First-principles data

Ba3Ir2O9 (R-3c, No. 167) | DFT-r2SCAN | bulk modulus B_0 79 GPa
alpha-MnMoO4-type chromium vanadate | r2SCAN+U | ρ 3.93 g/cc | signed distance to the hull of all other phases (positive above) 12 meV/atom
6H hexagonal perovskite Ba3Cr2MoO9(10-12) surface | DFT-r2SCAN | surface energy per unit area 1.23 J/m2
BaNb4O6 (P4/mmm, No. 123) | r2SCAN with the coupling to phonons | r2SCAN Sommerfeld coefficient 6.65 mJ/(mol K²)
Ag2Ga2Se3S (C2, No. 5) | DFT-r2SCAN | formation energy per atom -0.56 eV atom⁻¹
half-Heusler YPdSb (F-43m, No. 216) | DFT-HSE06 | computed direct band gap 1.35 eV
ZrSi2O6 (C2/c, No. 15) | DFT-HSE06 | computed direct band gap 6.96 eV | ρ 3.49 g/cc | signed distance to the hull of all other phases (positive above) 48 meV/atom
Mg4CdO5 (C2/m) | DFT-r2SCAN | formation energy per atom -2.57 eV atom⁻¹
Ba4Y2Fe2O11 (Pmc21, No. 26) | DFT-HSE06 | mean atomic volume 15.6 Å³/atom [experiment: volume 15.66 Å³/atom (diffraction)]
CsCeMnO3 (Cmcm, No. 63) | r2SCAN+U | energy gain of the most stable altermagnetic configuration over the lowest non-altermagnetic one -15.6 meV per magnetic atom
ZrRhSb (F-43m) | DFT-HSE06 | computed band gap 1.55 eV
WC-type molybdenum monocarbide | r2SCAN, quasi-harmonic to first order | direction-averaged linear expansion coefficient α_L(300 K) computed with the r2SCAN functional 4.0 ×10⁻⁶ K⁻¹ | mean linear CTE (300–1000 K, r2SCAN) 5.3 ×10⁻⁶ K⁻¹ | mode-averaged Grüneisen parameter at 300 K calculated with the r²SCAN functional 1.52 | r2SCAN thermal pressure coefficient at 300 K 4.27 MPa/K | linear thermal expansion coefficient along the a axis at 300 K (r2SCAN) 4.2 ×10⁻⁶ K⁻¹ | r2SCAN lattice thermal expansion coefficient (1/b)(db/dT) at 300 K 4.2 ×10⁻⁶ K⁻¹ [experiment: MoC (hexagonal): linear thermal expansion coefficient 5.76 10⁻⁶/K; MoC (phase not stated): linear thermal expansion coefficient 5.67 10⁻⁶/K (298 to 1273 K)]
BaSr2(AsO4)2 (R-3m, No. 166) | diffusion Monte Carlo on cohesion (with LDA's fixed nodes) | E_coh (DMC) 5.13 eV atom⁻¹
iron antimonate (FeSbO4) (I41md, No. 109), (110) facet | DFT-r2SCAN | surface energy per unit area 1.26 J/m2
Hg2BeTe3 (Cmc21) | DFT-HSE06 | computed direct band gap 1.22 eV
BaYSi4N7 (P63mc) | r2SCAN+rVV10 | ρ 4.65 g/cc | signed distance to the hull of all other phases (positive above) -21 meV/atom | cohesive energy E_c 6.12 eV atom⁻¹ [experiment: density 4.634 g/cm³ (powder, from X-ray cell)]